crystal & space group & method & result & expt. \\
\hline
orthorhombic BiTaO₄ & - & DD-r²SCANH with spin-orbit coupling & calculated band gap 4.7 eV & BiTaO4 (phase not stated): band gap = 2.7 eV \\
monoclinic Fe₂B₇ (iron boride) & C2/m & DFT-r2SCAN & ρ 4.75 g/cc; ΔE vs. competing phases 21 meV atom⁻¹; atomization energy per atom 5.95 eV/atom; total density of states (TDOS) at E_F 0.15 per eV per atom & - \\
trigonal K₂BaS₂ (potassium barium sulfide) & P-3m1 & DFT-r2SCAN & ρ 2.83 g/cc; ΔE vs. competing phases 48 meV atom⁻¹; atomization energy per atom 3.61 eV/atom & - \\
Zr5GaSn3 & P63/mcm & DFT-r2SCAN & mean atomic volume 21 Å³/atom & volume = 21.21 Å³/atom (diffraction) \\